formula & symmetry & method & result & measured \\
\hline
Ni2TiIn & Fm-3m & r2SCAN & lattice constant a 6.066 Å & a = 6.099 Å (Cu2MnAl type) \\
MgNb$_2$O$_6$ & Pbcn & PBEsol & electronic permittivity 4.94 & - \\
pyrochlore Y$_2$Ti$_2$O$_7$ & - & BLYP & lattice constant a 10.248 Å & a = 10.099 Å (293 K, diffraction) \\
α-MnS & Fm-3m & vdW-DF3-opt2 & energy of formation -0.57 eV/atom & formation enthalpy = -214 kJ/mol (298 K, thermochemical tables) \\
eulytite (Bi$_4$Si$_3$O$_{12}$) & - & r2SCAN+D4 & static permittivity 15.7 & static permittivity = 13.3 (ceramic, sintered at 900 °C, loss given at 15 GHz) \\
GdRh$_2$ & Fd-3m & r2SCAN & energy of formation -0.74 eV/atom & formation enthalpy = -196 kJ/mol (give or take 0.017, by direct synthesis calorimetry) \\
AlB2-type LuB$_2$ & P6/mmm & MS2 & lattice constant a 3.206 Å; lattice constant c 3.702 Å & a = 3.244 Å (AlB2 type) \\
Li$_2$ZnSnSe$_4$ & Pc & AM05 & volume 24.9 Å³/atom & volume = 24.45 Å³/atom (296 K, diffraction) \\